Calculated properties

With DFT-r2SCAN, we obtain for tetragonal Sc2As (space group P4/nmm) an elastic stiffness C11 of 154 GPa, an elastic stiffness C12 of 55.0 GPa, an elastic stiffness C13 of 44.8 GPa, an elastic stiffness C33 of 213 GPa, an elastic stiffness C44 of 61.7 GPa and an elastic stiffness C66 of 66.4 GPa.

Calculations on monoclinic Y6C3Se2 (space group C2/m) with DFT-r2SCAN yield an elastic stiffness C44 of 57.0 GPa, an elastic stiffness C55 of 59.6 GPa, an elastic stiffness C66 of 62.8 GPa, an elastic stiffness C15 of -11.7 GPa, an elastic stiffness C25 of 12.5 GPa and an elastic stiffness C35 of 0.6 GPa.

With DFT-r2SCAN, we obtain for Ir3Ge7-type Mo3Sb7 an elastic stiffness C11 of 176 GPa, an elastic stiffness C12 of 86.1 GPa and an elastic stiffness C44 of 65.7 GPa. Measurements on it find a C11 of 172 GPa (cubic, single crystal, 300 K, inelastic x-ray scattering group velocities), a C12 of 87 GPa (300 K, resonant ultrasound spectroscopy) and a C44 of 65 GPa (cubic, single crystal, 300 K, inelastic x-ray scattering group velocities).

With r2SCAN+rVV10, we obtain for monoclinic BiSnBa2P (space group P21/m) an elastic stiffness C11 of 39.0 GPa, an elastic stiffness C12 of 19.2 GPa, an elastic stiffness C13 of 22.1 GPa, an elastic stiffness C22 of 49.7 GPa, an elastic stiffness C23 of 21.1 GPa and an elastic stiffness C33 of 37.0 GPa.

With DFT-r2SCAN, we obtain for monoclinic Pt2PdCo2 (space group C2/m) an elastic stiffness C11 of 308 GPa, an elastic stiffness C12 of 169 GPa, an elastic stiffness C13 of 142 GPa, an elastic stiffness C22 of 269 GPa, an elastic stiffness C23 of 163 GPa and an elastic stiffness C33 of 356 GPa.

Calculations on monoclinic MoTa4S10 (space group Cm) with r2SCAN+rVV10 yield an elastic stiffness C46 of 23.2 GPa.

With DFT-r2SCAN, we obtain for monoclinic Zn2Ge2As3P (space group C2) an elastic stiffness C44 of 59.1 GPa, an elastic stiffness C55 of 41.7 GPa, an elastic stiffness C66 of 60.6 GPa, an elastic stiffness C15 of -13.7 GPa, an elastic stiffness C25 of 0.8 GPa and an elastic stiffness C35 of 13.4 GPa.

Calculations on trigonal Bi4GeS7 (space group P-3m1) with r2SCAN+rVV10 yield an elastic stiffness C11 of 99.6 GPa, an elastic stiffness C12 of 27.8 GPa, an elastic stiffness C13 of 20.4 GPa, an elastic stiffness C33 of 40.3 GPa, an elastic stiffness C44 of 19.1 GPa and an elastic stiffness C14 of 9.1 GPa.